Simulation summary

When Mg5ZnO6 in C2/m is calculated with vdW-DF2, the calculated energy band gap is 3.91 eV.

We ran optB88-vdW on a (010)-oriented surface of ordered Al0.5Ga0.5As in Cm (6.0 Å thick film) and found that its valence band maximum below the vacuum level is 5.41 eV.

We ran PET-MAD-S 1.6 (machine-learned potential) on Au and found that its atomic volume is 17.8 Å³ per atom. In the lab, it shows a volume of 16.96 Å³/atom (diffraction).

We ran optB86b-vdW on a sheet of HfTaSe4 in P2/m (layer count 1) and found that its electron work function is 4.96 eV.

When CdAl in R-3m is calculated with PBE+D3, the DOS within ~0.2 eV of EF is 0.363 states/eV per atom.

We ran DFT (PBE) on the (10-10) surface of wurtzite BeO in P63mc (4.7 Å film) and found that its valence band maximum below the vacuum level is 6.84 eV.

We ran GLLB-SC on ordered In0.25Ga0.75Te0.25Se0.75 in P1 and found that its calculated largest energy gap near the Fermi level is 0.956 eV and its calculated E_gap (HOMO-LUMO) is 0.956 eV.

When a C substitutional on N (next to 6 Hf) in ordered Hf0.75Ti0.25N in R-3m (1 out of 16) is calculated with SCAN, the DOS within ~0.4 eV of EF is 0.314 states/eV per atom.

When a neutral Al vacancy (site 1 of 3) in Al2O3 in R-3 (40-atom cell, Al-rich) is calculated with SevenNet-l3i5+D3(BJ) (machine-learned potential), the defect formation energy is 11.95 eV.

When ordered Ge0.5Si0.5O2 in P21 is calculated with LAK, the calculated energy band gap is 5.01 eV.

When Ni2AlAs in Pmc21 is calculated with MACE-MPA-0 (machine-learned potential), the lowest q = 0 optical phonon frequency ν_opt (minus sign if imaginary) is 105.1 1/cm.

We ran SevenNet-l3i5 (machine-learned potential) on the (010) surface of TiPtNiAl3 in Amm2 (3.9 Å film) and found that its specific surface energy is 1.41 J/m².

We ran rev-vdW-DF2 on a sheet of SnPb3O4 in I4mm (1 layer) (remark: doubtful) and found that its E_vac − E_CBM is 2.84 eV.

We ran DFT (PBEsol) on a (110)-oriented surface of cubic diamond (C) (11.4 Å film with H-terminated surfaces) (remark: doubtful: it includes the strain energy of another functional's geometry) and found that its γ (relative to bulk and molecular H2) is -0.835 J/m².

When the (001) surface of α-NaVO3 in C2/c (5.6 Å film) is calculated with DFT-LDA, the E_vac − E_CBM is 4.44 eV.

When a (001)-oriented surface of YbH2 in Pnma (9.8 Å thick film) is calculated with HSE06 hybrid DFT (remark: 4f levels left out), the valence band maximum below the vacuum level is 5.03 eV.

We ran DFT (PBEsol) on a (11-20)-oriented surface of VWCN in R3m (4.6 Å thick film) (remark: doubtful: it includes the strain energy of another functional's geometry) and found that its specific surface energy is 2.81 J/m².

We ran DFT-LDA on a neutral S vacancy (site 1 of 4) in ZrSn3S8 in C2/m (24-atom host supercell) and found that its total spin moment per cell is 0.000 μ_B and its largest single-site spin moment (m_max) is 0.000 μ_B.

We ran HSE06 hybrid DFT on a Pb substitutional on Bi (site 2 of 2) in NiBi2TiS6 in R3 (1 out of 8) (remark: not the ground state; doubtful: the moment doesn't fit the electron count, so bands are partly filled on this k-mesh) and found that its calculated largest energy gap near the Fermi level is 1.068 eV, its calculated E_gap (HOMO-LUMO) is 0.000 eV, its total spin moment per cell is 7.498 μ_B and its largest single-site spin moment (m_max) is 1.500 μ_B.

We ran DFT (PBE) on the (110) surface of PdBiSb in P-1 (9.4 Å film) and found that its specific surface energy is 0.48 J/m².

When a (11-20) film of GeTe (thickness ≈ 8 Å, Cd substituted for the outermost Ge) is calculated with rev-vdW-DF2, the valence band maximum below the vacuum level is 5.10 eV.

We ran DFT (PBEsol) on inverse Heusler Mn2RuSi (remark: doubtful) and found that its DOS within ~0.4 eV of EF is 0.481 states/eV per atom, its spin polarisation in the vicinity of the Fermi level is 70.57 % and its largest single-site spin moment (m_max) is 2.515 μ_B.

We ran rev-vdW-DF2 on ordered Hf0.5Ti0.5Ge in Pmma and found that its DOS within ~0.4 eV of EF is 0.526 states/eV per atom.

We ran DFT (PBEsol) on the (100) surface of BaSrTiSnO6 in I-4 (8.5 Å film) and found that its mean distance to the closest neighbouring atom is 2.050 Å, its geometric slab thickness excluding atomic radii is 7.959 Å and its shortest nearest-neighbor distance is 1.753 Å.